Computed values

LiPtH2F8 in P-1 | r²SCAN+rVV10 | cohesive energy including spin-orbit coupling 3.40 eV atom⁻¹
Ni5HfO4(BO3)2 in Pnma | r²SCAN+U | volume 10 Å³/atom; vs experimental value: volume 9.78 Å³/atom (diffraction)
KNaGdTaO5 in P4/nmm | r²SCAN | average QTAIM atomic volume of K 19.9 Å^3 | average QTAIM atomic volume of Na 8.0 Å^3 | average QTAIM atomic volume of Gd 14.3 Å^3 | average QTAIM atomic volume of Ta 10.4 Å^3 | average QTAIM atomic volume of O 15.9 Å^3
Ag2CuMnF8 in I-4m2 | r²SCAN+U | d(log moment)/d(log volume) -0.20 | bulk modulus (K) 58.5 GPa